{"formula": "CsH4KRb2", "sg": "P4/mmm, No. 123", "case": "under biaxial strain of -4.5% in the (001) plane", "xc": "N12", "mean atomic volume [Å³ per atom]": 25.5}
{"formula": "BeLi2Sb2Zn", "sg": "P-4m2, No. 115", "xc": "DFT (PBEsol)", "mean atomic volume [Å³ per atom]": 19.4}
{"formula": "Nb2Tl", "sg": "I4/mmm, No. 139", "xc": "optB88-vdW", "mean atomic volume [Å³ per atom]": 20.0}
{"formula": "A15 Nb3Si", "sg": "Pm-3n, No. 223", "case": "under uniaxial strain of +1% in the [110] direction", "xc": "r2SCAN meta-GGA", "mean atomic volume [Å³ per atom]": 16.6, "measured": "unstrained Nb3Si (Pm-3m): volume 18.79 Å³/atom (diffraction)"}
{"formula": "Al4CuMo3", "sg": "P4/mmm, No. 123", "xc": "PET-OMAD-S (machine-learned potential)", "mean atomic volume [Å³ per atom]": 14.5}
{"formula": "chalcostibite copper antimony disulfide", "case": "under biaxial strain of -1.2% in the (100) plane", "xc": "DFT (PBEsol)", "mean atomic volume [Å³ per atom]": 19.7, "measured": "unstrained CuSbS2 (Pnma): volume 20.70 Å³/atom (diffraction)"}
{"formula": "MgV2O6 (magnesium metavanadate)", "sg": "C2/m, No. 12", "xc": "r2SCAN meta-GGA", "mean atomic volume [Å³ per atom]": 13.0, "measured": "volume 11.28 Å³/atom (diffraction)"}
{"formula": "LiSbSr", "sg": "P4/nmm, No. 129", "xc": "PET-OMat-S (machine-learned potential)", "mean atomic volume [Å³ per atom]": 28.0, "measured": "LiSbSr (Pnma): volume 27.29 Å³/atom (diffraction)"}